With PBE, we obtain for the (11-20) surface of VN (space group P63mc) (5.9 Å film) an E_vac − E_CBM of 4.41 eV. Calculations on an isolated sheet of tetradymite-type Bi2SeTe2 (3 layers thick) with PBE+D3 yield an E_vac − E_CBM of 4.72 eV. Calculations on an isolated sheet of As2Te3 (arsenic(III) telluride) (space group C2/m) (1 layer thick) with r²SCAN+D3(BJ) yield an E_vac − E_CBM of 4.07 eV. With LAK, we obtain for B1 strontium monoselenide (110) (film 6.6 angstroms in thickness) an E_vac − E_CBM of 2.51 eV. Experiment gives SrSe (Fm-3m) an electron affinity of 1.77 eV (temperature dependence of conductivity and thermionic emission).